Cs2HfF6 (P-3m1): theory against experiment

Volume. In the lab it is 19.65 Å³/atom (diffraction). Calculations give 21.17 Å³/atom with B3LYP, 19.13 Å³/atom with optB88-vdW, 20.59 Å³/atom with AM05, 18.79 Å³/atom with r2SCAN+rVV10, 19.26 Å³/atom with rVV10, 22.09 Å³/atom with revPBE0+SOC, 20.51 Å³/atom with HSE06 hybrid DFT, 19.28 Å³/atom with DFT (PBEsol), 19.33 Å³/atom with r2SCAN+D4, 20.51 Å³/atom with PBE0, 19.22 Å³/atom with HSEsol, 17.51 Å³/atom with DFT-LDA, 19.53 Å³/atom with r2SCAN meta-GGA and 21.06 Å³/atom with DFT (PBE).

Lattice constant a. Experiment gives 6.39 Å (hexagonal, powder, X-ray diffraction card). Calculations give 6.677 Å with revPBE, 6.477 Å with DFT (PBE), 6.37 Å with rVV10, 6.381 Å with r2SCAN meta-GGA, 6.351 Å with r2SCAN+D3, 6.377 Å with r2SCANh, 6.365 Å with optB86b-vdW, 6.593 Å with BEEF-vdW, 6.471 Å with PBE0, 6.325 Å with DFT (PBEsol), 6.363 Å with r2SCAN+D4, 6.369 Å with r2SCAN0, 6.178 Å with DFT-LDA and 6.508 Å with vdW-DF2.

Lattice constant c. Measurements give 5 Å (diffraction). Calculations give 4.956 Å with SCAN, 5.458 Å with revPBE, 5.18 Å with revPBE+D3, 5.089 Å with PBE0, 5.15 Å with revTPSS, 4.973 Å with r2SCAN meta-GGA, 4.887 Å with r2SCAN+rVV10, 4.98 Å with r2SCANh, 5.151 Å with DFT (PBE), 4.992 Å with DFT (PBEsol), 4.769 Å with DFT-LDA, 4.968 Å with r2SCAN0, 4.959 Å with optB88-vdW and 5.091 Å with HSE06 hybrid DFT.